Calculations on Mg₆VO₈ (Fm-3m) with r2SCAN+U yield a ΔEf of -2.92 eV per atom.
With DFT-HSE06, we obtain for α-MnMoO4 (C2/m) a ΔEf of -2.03 eV per atom. Experiment gives it a formation enthalpy of -1190 kJ/mol (298 K, thermochemical tables).
Calculations on GaTi4N3 (P63/mmc) with DFT-r2SCAN yield a ΔEf of -1.65 eV per atom.
Calculations on benitoite-type BaSi₄O₉ with r2SCAN+rVV10 yield a ΔEf of -3.15 eV per atom.
With DFT-r2SCAN, we obtain for AgCd₃ (P-6m2) a ΔEf of -0.03 eV per atom. In experiments on AgCd3 (P63/mmc), the formation enthalpy is -20.6 kJ/mol (298 K).
With r2SCAN+rVV10, we obtain for KLa₂CuSe₄ (Cmcm) a ΔEf of -1.81 eV per atom.
With DFT-HSE06, we obtain for ordered AgGa₀.₅Al₀.₅Se₂ (I-4) a ΔEf of -0.67 eV per atom.
With DFT-HSE06, we obtain for MgMo₂O₄ (Fd-3m) a ΔEf of -1.98 eV per atom.
With DFT-r2SCAN, we obtain for Na₄RuO₄ (I4/m) a ΔEf of -1.45 eV per atom.
With DFT-r2SCAN, we obtain for monoclinic Na3YCl6 (P21/c) a ΔEf of -2.31 eV per atom.
With r2SCAN+rVV10, we obtain for HfOS (P2₁3) a ΔEf of -2.85 eV per atom.
With DFT-r2SCAN, we obtain for CaMg₇Si₈O₂₄ (P1) a ΔEf of -3.09 eV per atom.
Calculations on MgV₃O₈ (C2/m) with r2SCAN+U yield a ΔEf of -2.50 eV per atom.
Calculations on Ag₂Nb₃TeS₆ (Amm2) with DFT-r2SCAN yield a ΔEf of -0.97 eV per atom.
Calculations on Y2Hf2N3 (R-3m) with DFT-r2SCAN yield a ΔEf of -1.68 eV per atom.
With DFT-r2SCAN, we obtain for Ti3S (Cmcm) a ΔEf of -0.92 eV per atom.
Calculations on rock salt CaPo with DFT-r2SCAN yield a ΔEf of -1.64 eV per atom.
Calculations on Y₂CuGe₄O₁₂ (P-1) with DFT-HSE06 yield a ΔEf of -2.19 eV per atom.
Calculations on Sr₄OCl₆ (P6₃mc) with DFT-r2SCAN yield a ΔEf of -2.93 eV per atom.
With DFT-r2SCAN, we obtain for Li₂CaSiSe₄ (I-42m) a ΔEf of -1.33 eV per atom.
With r2SCAN+rVV10, we obtain for Rb4U3O8(AsO4)2 (P21/m) a ΔEf of -2.61 eV per atom.
With DFT-r2SCAN, we obtain for UCu₂P₂ (P-3m1) a ΔEf of -0.73 eV per atom.
With r2SCAN+U, we obtain for KCuPO₄·H₂O (P2₁/c) a ΔEf of -1.76 eV per atom.
Calculations on InV₃O₈ (P1) with r2SCAN+U yield a ΔEf of -2.25 eV per atom.